full-Heusler Ru₂TiSn was studied in revPBE, where its mean atomic volume equals 16 A^3/atom. LaNiO₂ [P4/mmm] was studied in vdW-DF-cx, where its mean atomic volume equals 13 A^3/atom. NaInTe₂ [I4/mcm] was studied in DFT (LDA), where its mean atomic volume equals 29 A^3/atom. In the lab, it shows a volume of 31.53 Å³/atom (diffraction). monoclinic double perovskite Sr₂InNbO₆ was studied in DFT-HSE06, where its mean atomic volume equals 13 A^3/atom. As measured, it has a volume of 13.35 Å³/atom (diffraction). L21 Ni₂MnIn was studied in vdW-DF2, where its mean atomic volume equals 15 A^3/atom. In the lab, it shows a volume of 14.01 Å³/atom (diffraction). Within DFT-HSE06, CsCuS₆ [P1̄] is found to have a mean atomic volume of 28 A^3/atom. When CsCuS6 (P-1) is measured, the volume is 25.24 Å³/atom (diffraction). α-YAl₃ was studied in SCAN, where its mean atomic volume equals 20 A^3/atom. Within DFT-r2SCAN, A15 Nb3Sn [Pm-3n] is found to have a mean atomic volume of 19 A^3/atom. In experiments on it, the volume is 18.33 Å³/atom (diffraction). Within optB88-vdW, ScAu [Pm3̄m] is found to have a mean atomic volume of 20 A^3/atom. Experiment gives it a volume of 19.14 Å³/atom (diffraction). Within DFT-PBEsol, strontianite (SrCO3) [Pnma] is found to have a mean atomic volume of 13 A^3/atom. Experimentally, it has a volume of 12.76 Å³/atom (diffraction). Mg₁₀Si₃O₁₄(OH)₄ [Pnn2] was studied in BLYP, where its mean atomic volume equals 9 A^3/atom. Experimentally, it has a volume of 8.94 Å³/atom (diffraction). pseudobrookite MgTi₂O₅ was studied in PET-OMat (a learned potential that was trained on PBE), at its own relaxed structure and not DFT's, where its mean atomic volume equals 12 A^3/atom. In experiments on it, the volume is 11.37 Å³/atom (diffraction). Sr₂(VO)₃(SeO₃)₅ [Pnma] was studied in DFT-PBE, where its mean atomic volume equals 15 A^3/atom. In experiments on it, the volume is 14.57 Å³/atom (293 K, diffraction). Within HSE06+D3, CaMgSi [Pnma] is found to have a mean atomic volume of 22 A^3/atom. Experimentally, CaMgSi (Pnma) has a volume of 22.93 Å³/atom (296 K, diffraction). Within BLYP, L12 ScAl₃ is found to have a mean atomic volume of 18 A^3/atom. Within revPBE, RbClO₃ [R3m] (remark: it relaxed far from the starting structure) is found to have a mean atomic volume of 23 A^3/atom. In experiments on it, the volume is 17.51 Å³/atom (diffraction). CuMnO2 [C2/m] was studied in LAK, where its mean atomic volume equals 12 A^3/atom. When CuMnO2 (C2/m) is measured, the volume is 11.38 Å³/atom (diffraction). spessartine (Mn₃Al₂Si₃O₁₂) was studied in rev-vdW-DF2, where its mean atomic volume equals 10 A^3/atom. In the lab, it shows a volume of 9.83 Å³/atom (293 K, diffraction). Ag₂GeS₃ [Cmc2₁] was studied in LAK, where its mean atomic volume equals 24 A^3/atom. When Ag2GeS3 (Cmc21) is measured, the volume is 22.06 Å³/atom (diffraction). Within r²SCANh, wolframite-type MgMoO4 [P2/c] is found to have a mean atomic volume of 11 A^3/atom. Experiment gives MgMoO4 (C2/m) a volume of 13.23 Å³/atom (293 K, diffraction). Within DFT-r2SCAN, HoCoO3 [Pnma] is found to have a mean atomic volume of 10 A^3/atom. In the lab, HoCoO3 (Pnma) shows a volume of 10.27 Å³/atom (diffraction). β-Ga2Se3 [Cc] was studied in DFT-HSE06, where its mean atomic volume equals 25 A^3/atom. As measured, it has a volume of 24.56 Å³/atom (diffraction). Ni₃Sn₄ [C2/m] was studied in LAK, where its mean atomic volume equals 19 A^3/atom. Experimentally, it has a volume of 17.86 Å³/atom (diffraction). CeSn₃ [Pm3̄m] was studied in DFT-PBEsol, where its mean atomic volume equals 25 A^3/atom. In the lab, it shows a volume of 26.14 Å³/atom (diffraction).